Mn1 P1 Rh1 (space group Pnma) | GGA-PBEsol | longitudinal speed of sound in a polycrystal 6.206 km/s | transverse speed of sound in a polycrystal 3.153 km/s | elastic Debye temperature 450.8 K
wurtzite aluminium nitride (space group P63mc), ruthenium replacing aluminum, on 1 of 36 sublattice sites | r2SCAN meta-GGA | net spin moment of the cell 1 μB | largest spin moment on one atom 0.559 μB
As1 Pd1 Ru1(110) surface (space group F-43m), film 6.1 angstroms in thickness | r2SCAN meta-GGA | mean distance to the nearest neighbour 2.442 Å | distance between the film's outermost nuclei 4.144 Å | shortest distance between two atoms 2.401 Å
Ru1 Si1 Ta1(010) surface (space group P21/m), film 3.7 angstroms in thickness | HISS+SOC (remark: doubtful: it includes the strain energy of another functional's geometry) | surface energy 2.89 J/m2
ScMnRh2 (space group Fm-3m), (110) surface, 8.7 Å film | HSE06 hybrid DFT (remark: doubtful: it includes the strain energy of another functional's geometry) | surface energy 1.82 J/m2
In5AlPSb5 (space group P1) | GGA-PBEsol | lattice constant a 4.502 Å | lattice constant b 8.993 Å | lattice constant c 10.01 Å
Li4Ga4S4TeSe3 (space group P1) | GGA-PBEsol | energy of formation -0.92 eV/atom
Mo1 Te4 V1 (space group Cm), two-dimensional (2D) nanosheet, 1 ML | r2SCAN+D3(BJ) | cleavage energy 0.54 J/m2
ZrNbNiP (space group P21/m) | r2SCAN meta-GGA | shortest distance between two atoms 2.238 Å
Cd1 Pb3 S4(100) surface (space group Imm2), film 6.1 angstroms in thickness | SG4 | calculated smallest direct gap 0.714 eV
Cs2 H2 Pd1 (space group I4/mmm), neutral hydrogen monovacancy, supercell of 25 atoms | HSE06 hybrid DFT | calculated widest gap near the Fermi level 0.980 eV | calculated gap between filled and empty levels 0.980 eV | net spin moment of the cell 1 μB | largest spin moment on one atom 0.047 μB
Cd1 O6 Te1 Ti1(11-20) surface (space group P312), film 7.7 angstroms in thickness | HSEsol (remark: doubtful: it includes the strain energy of another functional's geometry) | surface energy 1.28 J/m2
Ca1 Ge1 Hf1 O5 (space group C2/c), chlorine replacing oxygen (site 1 of 3), on 1 of 20 sublattice sites | r2SCAN+rVV10 | calculated widest gap near the Fermi level 3.962 eV | calculated gap between filled and empty levels 0.000 eV
S1 Se1 W1 (space group Pnnm), neutral antisite selenium on the tungsten sublattice, supercell of 24 atoms | GFN1-xTB (tight binding) (remark: doubtful: it relaxed to a cell whose proportions differ from the given one's by over 8%) | calculated widest gap near the Fermi level 0.474 eV | calculated gap between filled and empty levels 0.269 eV; vs measured: S1 Se1 W1 (P3m1): optical gap = 1.89 eV (film, 1 layer, 4 K, reflectance contrast and photoluminescence)
LaNb2Al4 (space group I4/mmm), (100) surface, 14.0 Å film | SG4 | work function 4.17 eV
platinum digermanide (PtGe2) (space group Fm-3m), (311) slab, film 9.0 angstroms in thickness | optB88-vdW | work function 4.81 eV
marcasite ruthenium diphosphide | HSE06 hybrid DFT | calculated band gap 1.06 eV; vs measured: optical gap = 0.8 eV (298 K)
Nb5Au (space group P-1) | r2SCAN meta-GGA | elastic Debye temperature 285.9 K
Al2 As1 In1 P2(010) surface (space group Cm), film 4.0 angstroms in thickness | r2SCAN meta-GGA | ionization energy 5.98 eV
Pd4 Pt1 Se8 (space group R-3m), molybdenum replacing palladium (site 1 of 2), doped with 6.25% molybdenum | r2SCAN meta-GGA (remark: doubtful: the result may have an error that comes from the set-up or the analysis) | mean distance from the doped site to its 6 nearest neighbours 2.578 Å
Ga1 Mg5 Sn1 (space group P4/mmm), indium replacing gallium, on 1 of 8 sublattice sites | GGA-PBEsol (remark: doubtful) | density of states within about 0.4 eV of the Fermi level 0.291 states/eV per atom
Ga1 Sb3 Te4 Y8 (space group R-3m) | optB88-vdW | density of states within about 0.4 eV of the Fermi level 0.315 states/eV per atom
YScMn2CSi2 (space group Cm), Cu substituting for Mn (site 1 of 2), 1 in 8 | HSE06 hybrid DFT | density of states within about 0.4 eV of the Fermi level 0.396 states/eV per atom | spin polarisation near the Fermi level 7.26 % | net spin moment of the cell 19.13 μB | largest spin moment on one atom 3.014 μB
C5 Ta2 Zr4 (space group C2/m) | SCAN (remark: doubtful: it includes the strain energy of another functional's geometry) | energy of formation -0.93 eV/atom
Ag4 Pd5 (space group I4/mmm) | PET-MAD-S 1.6 (machine-learned potential) (remark: without LO-TO splitting) | top optical phonon 171 cm-1
beta-WB (space group Cmcm), (100) surface, 6.3 Å film | r2SCAN+rVV10 | density of states within about 0.2 eV of the Fermi level 0.402 states/eV per atom
Mo3 Se7 Te1 W1 (space group P3m1), bismuth replacing tungsten, on 1 of 4 sublattice sites | r2SCAN+D3(BJ)-ATM | substitution energy 5.13 eV
As1 Cs1 Zn1 (space group C2/m) | r2SCAN meta-GGA | lattice constant a 14.54 Å | lattice constant b 4.198 Å | lattice constant c 6.758 Å
triiron silicide (Fe3Si) (space group P63/mmc), (0001) slab, film 6.1 angstroms in thickness | v2-sregTM | net moment 1.61 μB/atom
Ag2 Ba1 Y1(110) surface (space group P4/mmm), film 8.0 angstroms in thickness | MS-PBEl | work function 2.46 eV
Mg5 O6 Zn1 (space group P-3m1), neutral oxygen monovacancy (site 3 of 3), supercell of 48 atoms | r2SCAN+D4 | calculated widest gap near the Fermi level 2.558 eV | calculated gap between filled and empty levels 2.558 eV
Al1 Mg2 Rh2 (space group P4/mbm), neutral antisite rhodium on the aluminum sublattice, supercell of 40 atoms | r2SCAN+rVV10 | density of states within about 0.4 eV of the Fermi level 0.312 states/eV per atom